Simulation summary

r²SCAN+rVV10 run on B4Li2O7 (I4_1cd) finished: mean atomic volume = 9 Å^3/atom; vs observed: volume 8.85 Å³/atom (diffraction)
r²SCAN+rVV10 run on CsLuCdTe3 (Cmcm) finished: calculated energy gap = 1.8 eV
Boltzmann equation in r²SCAN run on Sr2LaAlO5 (strontium lanthanum aluminum oxide) (Pna2_1), temperature: 300 finished: avg. lattice thermal conductivity (LTC) at 300 K with the r2SCAN meta-GGA = 1.8 W/(m K), lowest directional κ_L at 300 K (r2SCAN, phonon BTE) = 1.69 W/(m K), κ_ph anisotropy ratio (max/min, 300 K, r2SCAN-BTE) = 1.17, average phonon linewidth-to-frequency ratio at 300 K from the Boltzmann transport equation with r2SCAN = 3.7 %, coherence fraction κ_C/(κ_P + κ_C) at 300 K from r2SCAN BTE calculations = 32 %
r²SCAN+rVV10 run on O5Po2Tl2 (I-4m2) finished: ρ_calc = 8.65 g/cm3, E_compound − E_competing phases = 139 meV/atom, cohesive energy of the solid = 3.52 eV atom⁻¹
r²SCAN run on BaRe2O8 (I-4m2) finished: mean atomic volume = 21 Å^3/atom
HSE06 with spin-orbit coupling run on half-Heusler PdSbY finished: overall single-axis fraction of the CBM spin texture (HSE06) = 33 %, difference between the minimum direct gap and the fundamental gap (HSE06+SOC) = 0.79 eV, HSE06 VBM valley splitting = 0.000 meV, margin of the split-off energy over the gap with the coupling in HSE06 = 0.02 eV
HSE06 run on Ca2NiTiO6 (calcium nickel titanium oxide) (C2/m) finished: calculated E_g (direct) = 1.96 eV
G0W0@r²SCAN run on CaZn2As2 (calcium zinc arsenide) (P-3m1) finished: lowest direct QP gap from one-shot GW starting from r2SCAN = 1.45 eV, r2SCAN-based G0W0 direct–fundamental gap difference = 0.00 eV
r²SCAN+U run on SrCrF6 (strontium chromium fluoride) (P-1) finished: ρ_calc = 4.27 g/cm3, E_compound − E_competing phases = -63 meV/atom
r²SCAN+rVV10 run on MgSbSe2I (C2/m) finished: orientation-averaged dn/dp = 53.19 10⁻³ per GPa, max. stress optical coefficient (SOC) = 41.5 per TPa, maximum acousto-optical figure of merit n⁶p²/(ρv³) for longitudinal sound waves = 184.24 10⁻¹⁵ s³/kg, maximum Brillouin figure of merit n⁷p²/(ρv) = 4394.1 10⁻⁹ m² s/kg
HSE06 run on Sr2CuAsS (P63/mmc) finished: calculated E_g (direct) = 1.57 eV, ρ_calc = 4.68 g/cm3
r²SCAN run on Ti2MoIr (Fm-3m) finished: r2SCAN electron-phonon resistivity at 300 K in the lowest-resistivity direction = 19.01 μΩ cm